monoclinic K3ErY2O6 (C2/m) by r2SCAN meta-GGA => atomic volume 15.9 Å³ per atom
CsCuCo2Cl8 (R-3) by r²SCAN+U+rVV10 => atomic volume 24.5 Å³ per atom
tetragonal Ca2Cu4As3P (P-4m2) by r2SCAN meta-GGA => atomic volume 17.1 Å³ per atom
Zr4C2SbS (P-6m2) by r2SCAN meta-GGA => atomic volume 16.8 Å³ per atom
tetragonal Pd4Ag4Au (I4/mmm) by r2SCAN meta-GGA => atomic volume 16.2 Å³ per atom
hexagonal Sr4Ag9In13 (P-6m2) by r2SCAN meta-GGA => atomic volume 24.6 Å³ per atom
PuGe2 (I41/amd) by r2SCAN meta-GGA => atomic volume 21.9 Å³ per atom; vs observed: volume 19.36 Å³/atom (diffraction)
cubic NaSrHfSbO6 (F-43m) by r2SCAN meta-GGA => atomic volume 13.0 Å³ per atom
SrCa4Ir (Immm) by r2SCAN meta-GGA => atomic volume 38.4 Å³ per atom
orthorhombic BaCeAgSeS2 (Cmcm) by r²SCAN+rVV10 => atomic volume 26.8 Å³ per atom
monoclinic NaCe2Ag3S6 (C2/m) by r2SCAN meta-GGA => atomic volume 21.8 Å³ per atom
orthorhombic TaV6Ru5 (Immm) by r2SCAN meta-GGA => atomic volume 13.7 Å³ per atom
hexagonal SrCu3 (P63/mmc) by r2SCAN meta-GGA => atomic volume 19.7 Å³ per atom
monoclinic NaLiPbO3 (C2/m) by r2SCAN meta-GGA => atomic volume 12.0 Å³ per atom
monoclinic Ti2NiPdGe2 (Pm) by r2SCAN meta-GGA => atomic volume 16.0 Å³ per atom
LaTa4N6 (Cmcm) by r2SCAN meta-GGA => atomic volume 11.7 Å³ per atom
tetragonal CaIr2Zn2B (P4/mmm) by r2SCAN meta-GGA => atomic volume 15.9 Å³ per atom
tetragonal BaCuSn3 (I4mm) by r2SCAN meta-GGA => atomic volume 26.9 Å³ per atom
monoclinic OsOI2Cl (C2/m) by r²SCAN+rVV10 => atomic volume 25.4 Å³ per atom
monoclinic Sm5Ir2O12 (C2/m) by r2SCAN meta-GGA => atomic volume 14.1 Å³ per atom
tetragonal Fr3Sn2Br7 (I4/mmm) by r²SCAN+rVV10 => atomic volume 41.2 Å³ per atom
trigonal BaLaCu2Sb2 (P-3m1) by r²SCAN+rVV10 => atomic volume 26.5 Å³ per atom
TiO (Cm) by r²SCAN+U => atomic volume 11.0 Å³ per atom; vs observed: TiO (Fm-3m): volume 9.89 Å³/atom (diffraction)
orthorhombic Y6Pt2In (Immm) by r2SCAN meta-GGA => atomic volume 27.0 Å³ per atom